Relaxed structures from a DFT study of interstitial Zn in As2Se3 (P21/c)

They can include metastable forms and reference structures, such as a clean host or a free molecule. Learned potentials proposed many of the starting structures, and made any amorphous part.

A periodic cell (As24Se36Zn, charge +1, atomic moments summing to 0.6 μB), relaxed in r2SCAN+rVV10:
61
Lattice="0 9.9959 0 0.1042 0 12.0943 12.9675 0 0.0064" pbc="T T T"
As 3.701 6.754 0.122
As 7.98 6.771 0.099
As 12.501 6.858 0.078
Se 4.335 8.805 1.185
Se 8.697 8.795 1.164
Se 0.075 8.868 1.211
Se 6.348 1.99 1.434
Se 2.04 2.099 1.392
Se 10.665 2.031 1.467
Se 10.8 5.921 1.734
Se 6.503 5.902 1.829
Se 2.173 5.888 1.864
As 5.921 8.022 2.831
As 10.244 8.051 2.85
As 1.641 8.019 2.867
As 9.153 2.977 3.118
As 4.95 3.026 3.155
As 0.797 2.996 3.254
Zn 12.303 5.016 3.507
Se 4.363 0.901 4.176
Se 8.647 0.886 4.181
Se 12.989 0.876 4.301
Se 4.532 6.971 4.547
Se 8.868 7.032 4.586
Se 0.15 7.097 4.571
Se 6.515 3.793 4.839
Se 2.311 3.833 4.86
Se 10.645 3.817 4.912
As 2.897 1.713 5.932
As 7.118 1.737 5.906
As 11.492 1.736 5.946
As 5.876 8.238 6.144
As 10.281 8.266 6.189
As 1.854 8.293 6.324
Se 6.523 6.205 7.231
Se 10.95 6.226 7.249
Se 2.214 6.101 7.285
Se 4.296 2.966 7.512
Se 8.516 2.957 7.511
Se 12.886 3.001 7.495
Se 4.173 9.051 7.739
Se 0.211 9.117 7.904
Se 8.738 9.09 7.883
As 3.786 6.856 8.935
As 8.115 6.982 8.877
As 12.561 6.977 8.89
As 7.167 1.91 9.248
As 2.838 2.011 9.215
As 11.474 2.011 9.238
Se 6.587 4.046 10.212
Se 10.883 4.131 10.226
Se 2.271 4.152 10.194
Se 2.41 7.97 10.622
Se 6.716 8.017 10.591
Se 11.151 8.017 10.612
Se 4.356 1.194 10.911
Se 8.78 1.166 10.891
Se 13.04 1.244 10.911
As 5.063 3.244 11.932
As 9.369 3.238 11.921
As 0.724 3.314 11.914
